rock-salt PbTe (space group Fm-3m, cubic) was studied in G0W0 with spin-orbit coupling, where its calculated E_gap equals 0.3 eV. Measurements on it find a band gap of 0.19 eV (rock salt, 4 K, earlier experiment).

Within HSE06 hybrid DFT, Zn2GeO4 (space group P4122, tetragonal) is found to have a static dielectric constant of 11. Experimentally, Zn2GeO4 (R-3) has a static permittivity of 7.02 (polycrystal, infrared dispersion analysis).

Within r²SCAN+rVV10, Tl2HgSnSe4 (space group I-42m, tetragonal) is found to have a density of 7.76 g/cm3, a formation energy ΔE_cp relative to the most competing phases of -14 meV atom⁻¹ and an E_coh per atom of 2.90 eV per atom. Experiment gives it a density of 7.7871 g/cm³ (tetragonal, X-ray density).

Within r2SCAN meta-GGA, Sc6Pt5Ge (space group P2/m) is found to have a shear modulus of elasticity of 33 GPa and a Young's modulus E of 93 GPa.

Sc4Ga3Si (space group Pmm2, orthorhombic) was studied in r²SCAN, Reuss's bound at 300 K, where its B_R (300 K, r2SCAN) equals 84.6 GPa.

Within r²SCAN+rVV10, Li2BaSnS4 (space group I-42m, tetragonal) is found to have a density of 3.51 g/cm3, a formation energy ΔE_cp relative to the most competing phases of -35 meV atom⁻¹ and an E_coh per atom of 4.12 eV per atom. In experiments on it, the density is 3.52 g/cm³ (tetragonal, calculated from X-ray cell).

Within HSE06 hybrid DFT, pyrochlore La2Hf2O7 (space group Fd-3m, cubic) is found to have a calculated E_gap of 6.0 eV. In experiments on La2Hf2O7 (Fd-3m), the band gap is 5.6 eV (film, photoconductivity).

Within r²SCAN+U, Mn2VO3(PO4) (space group Cm, monoclinic) is found to have a ΔE_f of -2.4 eV per atom.

scheelite-type ScVO4 (space group I41/a) was studied in r2SCAN meta-GGA, where its shear modulus of elasticity equals 52 GPa and its Young's modulus E equals 142 GPa.

A (20-21)-oriented surface of Nb2Fe3Al (space group P63/mmc, hexagonal) was studied in r2SCAN meta-GGA, where its surface energy equals 2.6 J/m^2.

Within TASK, B3 MgO is found to have a calculated energy difference ΔE_g between the smallest direct and fundamental band gaps in TASK of 0.00 eV.

The (110) surface of ZnHfN2 (space group Pna21) was studied in r²SCAN+rVV10, where its ionization energy equals 4.6 eV.

The (2-15) surface of MgHg7Zn8S16 (space group P1) was studied in r2SCAN meta-GGA, where its surface energy equals 0.3 J/m^2.

epsilon-FeSi was studied in r2SCAN meta-GGA, where its shear modulus of elasticity equals 135 GPa and its Young's modulus E equals 329 GPa. Experiment gives it a shear modulus of 116.5 GPa (ultrasonic interferometry with synchrotron X-rays) and a Young's modulus of 312 GPa (polycrystal, 273 K, flexural resonance).

Y2Bi2O7 (space group P21, monoclinic) was studied in r2SCAN meta-GGA, where its density equals 7.34 g/cm3, its formation energy ΔE_cp relative to the most competing phases equals 76 meV atom⁻¹ and its E_coh per atom equals 5.29 eV per atom.

Within r2SCAN meta-GGA, Cs2BaNb2O7 (space group Fmm2, orthorhombic) (remark: or more) is found to have a largest principal value of the conduction-band effective mass tensor of 50 m₀ and a hole effective mass in the heaviest direction of 50 m₀.

PbUF6 (space group Fm-3m, cubic) was studied in HSE06 hybrid DFT, where its calculated E_gap equals 3.6 eV.

A (10-14)-oriented surface of hexagonal GeSb4Te7 was studied in r2SCAN meta-GGA, where its surface energy equals 0.2 J/m^2.

The (10-10) surface of Nd3FeGaSe7 (space group P63) was studied in RPBE, where its RPBE adsorption energy of CO equals -0.68 eV.

P4O6 (space group Fd-3m) (no spin) was studied in r2SCAN meta-GGA, where its calculated E_gap equals 4.5 eV.

TbRhSb (space group Pnma, orthorhombic) was studied in r2SCAN meta-GGA, where its bulk modulus equals 121 GPa.

Within HSE06 hybrid DFT, ordered ZnSnSb0.5P1.5 (space group C2, monoclinic) is found to have a calculated E_gap of 1.0 eV.

Within HSE06 hybrid DFT, Cd2ZnSe3 (space group Imm2, orthorhombic) is found to have a calculated E_gap of 1.7 eV. Experiment gives Cd2ZnSe3 (alloy, P63mc) a band gap of 1.99 eV (295 K, photoluminescence).

Pd5HgSb (space group P4/mmm, tetragonal) was studied in r²SCAN+rVV10, where its ΔE_f equals -0.3 eV per atom.

Within HSE06 hybrid DFT, Ga2Al4O9 (space group P-3c1, trigonal) is found to have a calculated E_gap of 6.7 eV.

Ca3YPd4 (space group P4/mmm, tetragonal) was studied in r2SCAN meta-GGA, where its magnetic moment per atom equals 0.0 μB/atom.

Sc5Tl4 (space group P63/mcm, hexagonal) was studied in r2SCAN meta-GGA (remark: the magnetic order is undecided), where its maximum magnetic moment on an individual atom equals 0.21 μB, its saturation magnetic polarisation J_s equals 0.05 T, its abs(P(E_F)) equals 34 % and its ferromagnetic stabilization energy relative to the lowest competing magnetic order equals 1 meV per magnetic atom.

Within the RPA on formation and cohesion (on r²SCAN's orbitals), C54 TiSi2 (remark: from hcp Ti) is found to have an ACFDT-RPA formation energy of -0.46 eV per atom. In experiments on it, the formation enthalpy is -171 kJ/mol (solute-solvent drop calorimetry).

Within r2SCAN meta-GGA, the Cl interstitial (Cl_i) in In2AlN3 (space group Cmc21, orthorhombic) is found to have a ΔV on adding one Cl atom of 19.4 Å3 and a change in total magnetization of the cell upon insertion of one Cl atom of 1 μB.

Within G₀W₀@r²SCAN, ordered Mg0.2Hg0.8Te (space group I-4, tetragonal) is found to have a calculated E_g^QP (G₀W₀) of 0.61 eV.

LiWO3 (space group R3c, rhombohedral) was studied in r²SCAN+rVV10, where its bulk modulus equals 149 GPa.

A (101)-oriented surface of Nb4GaB (space group P4/mcc, tetragonal) was studied in r2SCAN meta-GGA, where its surface energy equals 2.6 J/m^2.